Simulation summary

formula, space group, functional, remark, result, observed
NbPtGe, P-6m2, SevenNet-l3i5 (machine-learned potential), -, C44 38.68 GPa; VRH Poisson's ratio 0.461; polycrystalline longitudinal sound velocity 4.086 km s⁻¹; aggregate shear-wave velocity VS 1.100 km s⁻¹; Debye temperature from elastic constants 146.6 K, -
ScGa2CrO6, R3, GGA-PBEsol, -, C44 84.28 GPa; ω_max(Γ) of the simulation cell 654.1 1/cm; maximum site-projected spin moment 2.505 μB; VRH Poisson's ratio 0.317; polycrystalline longitudinal sound velocity 7.666 km s⁻¹; aggregate shear-wave velocity VS 3.965 km s⁻¹, -
TlCdCrCl₆, P312, MACE-MPA-0 (machine-learned potential), -, C44 4.68 GPa; VRH Poisson's ratio 0.312; polycrystalline longitudinal sound velocity 2.521 km s⁻¹; aggregate shear-wave velocity VS 1.317 km s⁻¹; Debye temperature from elastic constants 140.4 K, -
BeCu₂Cl₄, I-42m, GFN1-xTB (tight binding), -, C44 14.25 GPa; VRH Poisson's ratio 0.366; polycrystalline longitudinal sound velocity 3.931 km s⁻¹; aggregate shear-wave velocity VS 1.808 km s⁻¹; Debye temperature from elastic constants 218.3 K, -
Ti₅CrRh₄, P4/mmm, MACE-MPA-0 (machine-learned potential), -, C44 54.28 GPa; VRH Poisson's ratio 0.387; polycrystalline longitudinal sound velocity 5.455 km s⁻¹; aggregate shear-wave velocity VS 2.342 km s⁻¹; Debye temperature from elastic constants 322.0 K, -
BiSbSeTe2, R-3m, MACE-MPA-0+D3(BJ) (machine-learned potential), -, C44 24.98 GPa; VRH Poisson's ratio 0.281, -
Fe₄PdPt₄, I4/mmm, EAM (force field), -, "C44 93.68 GPa; ω_max(Γ) of the simulation cell 280.0 1/cm; E_mix (ref. Fe₄Pd₅ and Fe₄Pt₅, both I4/mmm) 9.211 meV/atom; VRH Poisson's ratio 0.373; polycrystalline longitudinal sound velocity 4.380 km s⁻¹; aggregate shear-wave velocity VS 1.972 km s⁻¹", -
chalcopyrite copper gallium diselenide, I-42d, GGA-PBEsol, -, C44 42.09 GPa; VRH Poisson's ratio 0.310; polycrystalline longitudinal sound velocity 4.458 km s⁻¹; aggregate shear-wave velocity VS 2.339 km s⁻¹; Debye temperature from elastic constants 280.0 K, "Debye temperature 262 K (calorimetric, specific heat)"
MgY₂CoC, P4/mmm, PET-OMat-S (machine-learned potential), -, C44 47.54 GPa; VRH Poisson's ratio 0.280, -
Fe2CoNi, R3m, EAM (force field), doubtful: the cell is unstable against strain in DFT, C44 40.50 GPa; VRH Poisson's ratio 0.354; polycrystalline longitudinal sound velocity 4.873 km s⁻¹; aggregate shear-wave velocity VS 2.316 km s⁻¹; Debye temperature from elastic constants 345.4 K, -
Fe2Co5Pt, R3m, PET-OMat-S (machine-learned potential), -, C44 42.56 GPa; VRH Poisson's ratio 0.363, -
WGe₂ (tungsten digermanide), P6₂22, PET-OMAD-S (machine-learned potential), -, C44 108.8 GPa; VRH Poisson's ratio 0.255; polycrystalline longitudinal sound velocity 5.223 km s⁻¹; aggregate shear-wave velocity VS 2.994 km s⁻¹; Debye temperature from elastic constants 402.5 K, -
MgCu₂In, P6₃/mmc, PET-OMAD-S (machine-learned potential), -, C44 31.75 GPa; VRH Poisson's ratio 0.304; polycrystalline longitudinal sound velocity 4.383 km s⁻¹; aggregate shear-wave velocity VS 2.324 km s⁻¹; Debye temperature from elastic constants 305.2 K, -
Ti₄MoC₅, R-3m, GFN1-xTB (tight binding), -, C44 130.3 GPa; VRH Poisson's ratio 0.269, -
Ru3Co7Cu4, P3m1, PET-OMat-S (machine-learned potential), -, C44 67.21 GPa; VRH Poisson's ratio 0.305, -
Sb₂SSe₂, R-3m, rev-vdW-DF2, -, C44 24.09 GPa; VRH Poisson's ratio 0.240, -